Calculated properties

Experiment gives undoped La3CuGeSe7 (hexagonal, P63) a band gap of 2.0 eV (approximate value). According to DFT (PBE), the Cu_Se[0] defect (site 1 of 3) in La3CuGeSe7 (space group P63) (supercell of 24 atoms) has a calculated largest Eg near the Fermi energy of 0.834 eV and a calculated occupied-unoccupied gap of 0.000 eV. According to PBEsol0, the Ge_Sn defect in SnSi (space group F-43m) (substitution level 1/16) has a calculated largest Eg near the Fermi energy of 1.511 eV and a calculated occupied-unoccupied gap of 1.511 eV. According to HSE06 hybrid DFT, TiV2MoO10 (space group P4mm) has a calculated largest Eg near the Fermi energy of 2.571 eV and a calculated occupied-unoccupied gap of 2.571 eV. According to HSE03, a vanadium atom occupying a Si lattice site (site 1 of 2) in MgZnSi2O6 (space group R3) (with 25% vanadium) (remark: doubtful) has a calculated largest Eg near the Fermi energy of 2.690 eV. According to rSCAN, the Cs_i[0] defect in CsGaS2-mC16 (supercell of 32 atoms) has a calculated largest Eg near the Fermi energy of 1.907 eV and a calculated occupied-unoccupied gap of 0.702 eV. According to DFT-LDA, InI (space group C2/c) has a calculated largest Eg near the Fermi energy of 1.215 eV and a calculated occupied-unoccupied gap of 1.215 eV. Experimentally, undoped MgO (Fm-3m) has a band gap of 7.8 eV. According to PBE0, a neutral He interstitial in MgO (space group Fm-3m) (32-atom cell) has a calculated largest Eg near the Fermi energy of 7.611 eV and a calculated occupied-unoccupied gap of 7.611 eV. At the r²SCANh level, a neutral S vacancy (site 3 of 3) in Sn3PtS7Se (space group R3m) (24-atom cell) shows a calculated largest Eg near the Fermi energy of 1.040 eV and a calculated occupied-unoccupied gap of 1.040 eV. According to DFT (PBE), SnSi3C4 (space group P3m1) has a calculated largest Eg near the Fermi energy of 1.063 eV and a calculated occupied-unoccupied gap of 1.063 eV. At the PBE0@PBE level, KLaO2 (space group R-3m) shows a calculated largest Eg near the Fermi energy of 6.144 eV and a calculated occupied-unoccupied gap of 6.144 eV. Experimentally, Ca3GeO (Imma) has a band gap of 0.8 eV (powder, diffuse reflectance). According to HSE06@PBE, Ca3GeO (space group Imma) has a calculated largest Eg near the Fermi energy of 0.768 eV and a calculated occupied-unoccupied gap of 0.768 eV. At the DFT-LDA level, InAlO3 (space group R32) shows a calculated largest Eg near the Fermi energy of 2.507 eV and a calculated occupied-unoccupied gap of 2.507 eV.